Simulation summary

At the revM06 level, bromoform (CHBr3) (P63) shows a computed bandgap of 6.87 eV. At the HSE06 level, InSc2Al4N7 (R3m) shows a computed bandgap of 2.68 eV. At the TASK level, beta-aluminum titanate (Cmcm, #63) (uniaxially strained by -1% along [001]) shows a computed bandgap of 3.80 eV. According to ωB97X, C4H7BrINTe2 (Cc, #9) has a computed bandgap of 7.28 eV. At the HISS level, GdCoPb5 (P4/mmm, #123) ((001)-plane biaxial strain: +2%) shows a computed bandgap of 0.00 eV. According to r2SCAN, a sheet of InTe has a computed bandgap of 1.87 eV. At the GW (G0W0@PBE) level, scheelite-type calcium selenate shows a computed bandgap of 6.17 eV. According to HSE06, Sr2Ca2Bi2Se (I4/mmm, #139) has a computed bandgap of 0.88 eV. According to HSE12s, Ga2Al4P3Sb3 (P-4m2, #115) ((001) plane strained biaxially by -3.6%, remaining dimensions unchanged) has a computed bandgap of 0.83 eV. At the GW (G0W0@r2SCAN) level, SrMg3PbN4 (P1, #1) (P1 ordering, 46% unlike pairs) (remark: doubtful: a label or description may not fit the structure that was computed) shows a computed bandgap of 1.15 eV. According to B1WC, Li2CdGeS4 (I-42m, #121) has a computed bandgap of 3.32 eV. Measurements on Li2CdGeS4 (Pmn21) find a band gap of 3.15 eV. According to LDA, kesterite copper zinc germanium sulfide has a computed bandgap of 0.70 eV. Experimentally, it has a band gap of 1.85 eV (kesterite, direct). At the SCAN+rVV10 level, V6GaN (R-3, #148) shows a computed bandgap of 0.00 eV. According to vdW-DF2, C2H6Hg (P2_1/c, #14) (+3.38% shear deformation between [001] and [010]) has a computed bandgap of 4.33 eV. At the evGW0@r2SCAN level, Ge4Se3Te (Pm, #6) shows a computed bandgap of 0.77 eV. According to HSE06, Pb5SnS5Se (Pm) (-1% uniaxial strain along [100]) has a computed bandgap of 0.45 eV. According to HSE06, Ba2GaO3Br (P4/nmm) (at 9 GPa) has a computed bandgap of 3.89 eV. According to rev-vdW-DF2, HfMoWN3 (Imm2, #44) (at a pressure of 5 GPa) has a computed bandgap of 0.00 eV. At the rev-vdW-DF2 level, CuAsO4 (C2/m, #12) shows a computed bandgap of 0.51 eV. At the PBEsol level, UReB3 (P63/mmc) (+1.6% uniaxial strain along [11-20]) shows a computed bandgap of 0.00 eV. According to TASK, Pb2BiNbO6 (C2/m) has a computed bandgap of 2.63 eV. At the PBEsol+DMFT level, SnFeH (Pmma, #51) shows a computed bandgap of 0.00 eV. According to Hartree-Fock, Na2CdBr4 (Cmmm, #65) (under uniaxial strain of -2.25% in the [001] direction, other dimensions fixed) has a computed bandgap of 11.14 eV. According to HSE06+D3(BJ), C4H6I2N2Zn (Cmcm, #63) (at a pressure of 1 GPa) has a computed bandgap of 4.94 eV.